First-principles data

Task: estimate the vdW-DF-cx result for Pb₃GeS₄ in Pmn2₁.
Answer: computed bandgap energy 1.1 eV

Q: What does MN12-SX give for tetragonal AIS (-1.5% uniaxial strain along [110])?
A: The computed bandgap energy is 1.2 eV.
Measurements on unstrained AgInS2 (I-42d) find a band gap of 1.86 eV (300 K, polarized electroreflectance).

Q: What does hybrid DFT (HSE06) give for Ti₂ZrMoSe₈ in C2/m (+3% biaxial strain in the (100) plane)?
A: The computed bandgap energy is 0.0 eV.

Task: estimate the rev-vdW-DF2 result for ordered PtSe₁.₈Te₀.₂ in Cm.
Answer: computed bandgap energy 0.0 eV

Task: estimate the r2SCAN+SOC result for CoIn₂ in P6₂22 (at 7.5 GPa).
Answer: computed bandgap energy 0.0 eV

Task: estimate the RS-DDH result for C₂₄H₁₆F₄I₂N₂ in P-1 (-1.2% uniaxial strain along [010]) (remark: doubtful: the cells may differ in a second way, such as a distortion that only some of them made, so their differences needn't come from the stated change).
Answer: computed bandgap energy 5.5 eV

Q: What does B3PW91 give for Ga₄Al₄Se₇S in P3m1 (at 1.5 GPa)?
A: The computed bandgap energy is 2.1 eV.

Task: estimate the hybrid DFT (HSE06) result for diphosphorus pentoxide (P₂O₅) in C2/c.
Answer: computed bandgap energy 7.2 eV
As measured, P2O5 (amorphous) has an optical gap of 8.6 eV (UV absorption edge).

Task: estimate the hybrid DFT (HSE06) result for Heusler MnCo₂Si.
Answer: computed bandgap energy 0.0 eV
When MnCo2Si (Fm-3m) is measured, the band gap is 0 eV (full-Heusler, metallic, no gap).

Q: What does DFT (PBEsol) give for Y₂FeC in Immm (+0.5% biaxial strain in the (001) plane)?
A: The computed bandgap energy is 0.0 eV.

Task: estimate the LAK result for TaW₇ in Cmmm.
Answer: computed bandgap energy 0.0 eV

Q: What does hybrid DFT (HSE06) give for Hf₄MoC₂N₃ in I4mm?
A: The computed bandgap energy is 0.0 eV.

Q: What does DFT (PBEsol) give for ordered In₀.₅Al₀.₅O in Cm (remark: doubtful: it relaxed to a cell whose proportions differ from the given one's by over 8%)?
A: The computed bandgap energy is 0.1 eV.

Q: What does HISS give for Mn2CrSiS6 in R3 (on the lattice of Mn2CrGeS6)?
A: The computed bandgap energy is 0.0 eV.

Task: estimate the LAK result for rock-salt titanium monocarbide (+1% uniaxial strain along [110]).
Answer: computed bandgap energy 0.0 eV

Task: estimate the DFT (PBEsol) result for Mg₃Y₃RhAgCu in P-6.
Answer: computed bandgap energy 0.0 eV

Q: What does hybrid DFT (HSE06) give for Sr₅N₂Se₂ in C2/m?
A: The computed bandgap energy is 1.5 eV.

Task: estimate the DFT (r2SCAN) result for AgI₃ in R-3m.
Answer: computed bandgap energy 0.3 eV

Q: What does evGW0@r2SCAN give for MgHg3S4 in C2/m (on the lattice of MgHg3Se4)?
A: The computed bandgap energy is 1.7 eV.

Q: What does HSE03 give for V₅Mo₂ in I4/mmm?
A: The computed bandgap energy is 0.0 eV.

Task: estimate the vdW-DF result for LaIrPd in Imma (+3% biaxial strain in the (001) plane).
Answer: computed bandgap energy 0.0 eV

Task: estimate the DFT (r2SCAN) result for Sc₃CoIn₂ in P4/mmm.
Answer: computed bandgap energy 0.0 eV

Q: What does hybrid DFT (HSE06) give for CaAg₂S₂ in I4₁/amd?
A: The computed bandgap energy is 2.7 eV.

Task: estimate the AM05 result for CsKSe in P4/nmm.
Answer: computed bandgap energy 2.1 eV

Q: What does DFT (PBEsol) give for CoAgAu5 in R3m (no spin)?
A: The computed bandgap energy is 0.0 eV.

Task: estimate the DFT (r2SCAN) result for ordered K₀.₄Na₀.₆Br in C2/m.
Answer: computed bandgap energy 4.7 eV

Q: What does DFT (r2SCAN) give for Mn₅Ni₆Al in Immm?
A: The computed bandgap energy is 0.0 eV.

Task: estimate the hybrid DFT (HSE06) result for CuAgSbO3 in Pc.
Answer: computed bandgap energy 2.5 eV

Task: estimate the HSE06+D3(BJ) result for H₅NCl₂ in Imm2.
Answer: computed bandgap energy 6.9 eV

Q: What does DFT (PBEsol) give for α-cobalt in P6₃/mmc (spins up-up-down-down)?
A: The computed bandgap energy is 0.0 eV.
When Co (P63/mmc) is measured, the band gap is 0 eV (a metal, no gap).

Task: estimate the PBEsol+DMFT result for TiB₁₂ in Fm-3m.
Answer: computed bandgap energy 0.0 eV

Q: What does GFN1-xTB (tight binding) give for PbGe₂Si₅ in Pmm2?
A: The computed bandgap energy is 0.0 eV.